Compound & Symmetry & System & experiment & Functional & Remark & Result \\
\hline
trigonal CrWHfN$_3$ & P3m1 & - & - & DFT-r2SCAN & not the ground state & electronic DOS in a window of about ±0.4 eV centered on the Fermi energy 0.365 states/eV per atom; largest atomic spin magnetic moment 2.476 μ_B \\
tetragonal Nb$_4$FeSi & P4/mcc & - & - & DFT (LDA) & - & electronic DOS in a window of about ±0.4 eV centered on the Fermi energy 0.988 states/eV per atom \\
BaLaLi10 & Pmmm & - & - & DFT-PBEsol & - & electronic DOS in a window of about ±0.4 eV centered on the Fermi energy 0.870 states/eV per atom \\
violarite (FeNi2S4) & Fd-3m & +1.5% biaxial strain in the (111) plane, other dimensions held & - & DFT (LDA) & - & electronic DOS in a window of about ±0.4 eV centered on the Fermi energy 0.578 states/eV per atom \\
Ti5Ge3 & P63/mcm & +3% uniaxial strain along [0001], other dimensions held & - & DFT-PBEsol & - & electronic DOS in a window of about ±0.4 eV centered on the Fermi energy 0.793 states/eV per atom; strain energy 11.17 meV/atom; uniaxial stress σ (positive in tension) 7.327 GPa \\
tetragonal FeAu$_7$ & I4/mmm & - & - & DFT (LDA) & - & electronic DOS in a window of about ±0.4 eV centered on the Fermi energy 0.742 states/eV per atom; largest atomic spin magnetic moment 2.900 μ_B \\
cubic MnS$_2$ & Fd$\bar{3}$m & ferromagnetic (001) planes stacked antiferromagnetically & MnS2 (Pa-3): ordered moment = 5 μB (for Mn, 4.2 K) & r²SCAN+rVV10 & - & electronic DOS in a window of about ±0.4 eV centered on the Fermi energy 0.172 states/eV per atom; largest atomic spin magnetic moment 2.928 μ_B \\
Sn6C5Ge & P3m1 & - & - & r²SCAN+rVV10 & doubtful & electronic DOS in a window of about ±0.4 eV centered on the Fermi energy 0.162 states/eV per atom \\
orthorhombic GaB$_7$N$_4$As$_4$ & Pmm2 & - & - & GFN1-xTB (tight binding) & - & electronic DOS in a window of about ±0.4 eV centered on the Fermi energy 0.056 states/eV per atom \\
orthorhombic AgFeMnO$_4$ & Imma & - & - & DFT-r2SCAN & not the ground state & electronic DOS in a window of about ±0.4 eV centered on the Fermi energy 0.215 states/eV per atom; spin polarization P close to the Fermi level -8.66 %; largest atomic spin magnetic moment 4.108 μ_B \\
rhombohedral CoNiSi$_4$ & R$\bar{3}$m & under uniaxial strain of +2% in the [11$\bar{2}$0] direction, other dimensions fixed & - & DFT-PBEsol & - & electronic DOS in a window of about ±0.4 eV centered on the Fermi energy 0.217 states/eV per atom; strain energy 4.665 meV/atom; uniaxial stress σ (positive in tension) 5.849 GPa \\
orthorhombic HfZrAs$_4$ & Pmn2$_1$ & (100)-plane biaxial strain: +1.5% & - & rSCAN & - & electronic DOS in a window of about ±0.4 eV centered on the Fermi energy 0.149 states/eV per atom \\
Pb2CGe & P3m1 & - & - & DFT-PBE & - & electronic DOS in a window of about ±0.4 eV centered on the Fermi energy 0.290 states/eV per atom \\
orthorhombic Ti$_2$CoNi$_3$Si$_6$ & Amm2 & under uniaxial strain of +3% in the [001] direction & - & DFT-PBEsol & - & electronic DOS in a window of about ±0.4 eV centered on the Fermi energy 0.328 states/eV per atom; strain energy 4.518 meV/atom; uniaxial stress σ (positive in tension) 4.196 GPa \\
monoclinic Hf$_2$Ta$_3$NbC$_6$ & Pm & (001)-plane biaxial strain: -3% & - & DFT-PBEsol & - & electronic DOS in a window of about ±0.4 eV centered on the Fermi energy 0.285 states/eV per atom; strain energy 41.42 meV/atom; ⟨σ$_∥$⟩ (tension positive) -20.00 GPa \\
C14 Laves phase TiFe2 & P63/mmc & -4.5% biaxial strain in the (0001) plane, other dimensions held & TiFe2 (P63/mmc): ordered moment = 1.4 μB (for Fe, the largest, on the 6h site, at 4 K) & DFT-PBEsol & - & electronic DOS in a window of about ±0.4 eV centered on the Fermi energy 1.184 states/eV per atom; spin polarization P close to the Fermi level -2.40 %; largest atomic spin magnetic moment 0.626 μ_B; strain energy 94.49 meV/atom; ⟨σ$_∥$⟩ (tension positive) -30.46 GPa \\